First-principles data

Formula	Symmetry	Case	experimental value	Functional	Remark	Result
rhombohedral Mn1 O3 Si1	R-3, No. 148	-	-	HSE06	without LO-TO splitting	top zone-centre optical mode 801 cm⁻¹
rhombohedral C2 Sc3	R-3m, No. 166	-	-	PBEsol	-	electronic DOS in a window of about ±0.2 eV centered on the Fermi energy 0.354 states/eV per atom; elastic stiffness c11 213.8 GPa; elastic stiffness c12 60.13 GPa; elastic stiffness c13 16.11 GPa; elastic stiffness c33 100.9 GPa; elastic stiffness c44 -0.35 GPa
monoclinic As1 Be1 Ge1 P1	Cc, No. 9	-	-	LDA	-	enthalpy of formation -0.2 eV per atom
cubic Ir1 Mo1 Ta2	Fm-3m, No. 225	-	-	HSE06	without LO-TO splitting	top zone-centre optical mode 243 cm⁻¹
tetragonal Al5 As7 In2	I-4m2, No. 119	-	-	PBEsol	-	enthalpy of formation -0.4 eV per atom
TaNi5	P-62m	-	-	PET-OMat-S (machine-learned potential)	-	lowest q = 0 optical phonon frequency ν_opt (minus sign if imaginary) 134.9 cm⁻¹
ZrIr5P	P4/mmm	-	-	WC	-	electronic DOS in a window of about ±0.2 eV centered on the Fermi energy 0.498 states/eV per atom
monoclinic Ag2 Ba1 Se1 Si1 Te3	Cm, No. 8	-	-	rev-vdW-DF2	-	enthalpy of formation -0.6 eV per atom
trigonal Ba1 Cd2 O3	P-3m1, No. 164	-	-	WC	-	volume per atom 15 Å3/atom
Pt3Cu2	P-3m1	-	-	AM05	doubtful: it includes the strain energy of another functional's geometry	enthalpy of formation -0.1 eV per atom
hexagonal B1 Hf2 Se1	P63/mmc, No. 194	-	a = 3.522 Å	r2SCAN	-	ρ 10.98 g/cm^3; mean nearest-neighbour distance 2.484 Å; cell length a 3.533 Å; c 12.51 Å; ⟨d_NN⟩ (B site, 6-fold coordination) 2.385 Å
HfVPt2	Imma	-	-	PET-OMAD-S (machine-learned potential)	-	volume per atom 16 Å3/atom
tetragonal Br1 H4 P1	P4/nmm, No. 129	-	-	rVV10	-	volume per atom 13 Å3/atom
rhombohedral In1 Pd5	R32, No. 155	-	-	HSE06	-	calculated energy gap 0.0 eV
rhombohedral ordered HgSe0.75Te0.25	R3m, No. 160	under biaxial strain of +1.2% in the (11-20) plane	-	Stillinger-Weber (force field)	-	lowest q = 0 optical phonon frequency ν_opt (minus sign if imaginary) 28.67 cm⁻¹
trigonal Hf1 S6 Te2 W3	P3m1, No. 156	-	-	HSE06+D3(BJ)	-	volume per atom 19 Å3/atom
monoclinic ordered In0.5Al0.5Cl3	C2, No. 5	under biaxial strain of -0.5% in the (001) plane	-	PET-MAD-S 1.6+D3(BJ) (machine-learned potential)	without LO-TO splitting	top zone-centre optical mode 376 cm⁻¹
orthorhombic Hg2 Mg1 S3	Imm2, No. 44	-	-	PET-OMat-S (machine-learned potential)	without LO-TO splitting	top zone-centre optical mode 328 cm⁻¹
orthorhombic As1 Ge1 Se1	Pnna, No. 52	+3% biaxial (001) strain at constant perpendicular cell length	-	r2SCAN+D3(BJ)	doubtful: two programs disagree under rVV10	energy relative to the unstrained structure 14.76 meV per atom
monoclinic Al1 Li2 O4 Rh1	P2/m, No. 10	-	-	N12	-	effective mass of electrons 1.10 m_e
orthorhombic Au1 La1 S1 Sr1 Te2	Cmcm, No. 63	+1.6% biaxial (001) strain at constant perpendicular cell length	-	PBEsol	-	energy relative to the unstrained structure 4.890 meV per atom; avg. in-plane stress (+ = tension) 1.680 GPa
rhombohedral Se2 Ta1	R-3m, No. 166	-	-	optB88-vdW	-	electronic DOS in a window of about ±0.2 eV centered on the Fermi energy 0.567 states/eV per atom; Fermi-surface average of v_F 4.735 10⁵ m/s
ZrSn2S3Se3	P3m1	-0.75% uniaxial strain along [11-20]	-	HSE06+D3(BJ)	-	lowest q = 0 optical phonon frequency ν_opt (minus sign if imaginary) 25.91 cm⁻¹
tetragonal Al2 Se4 Te1	I4/m, No. 87	-	-	LDA	-	lowest q = 0 optical phonon frequency ν_opt (minus sign if imaginary) 96.41 cm⁻¹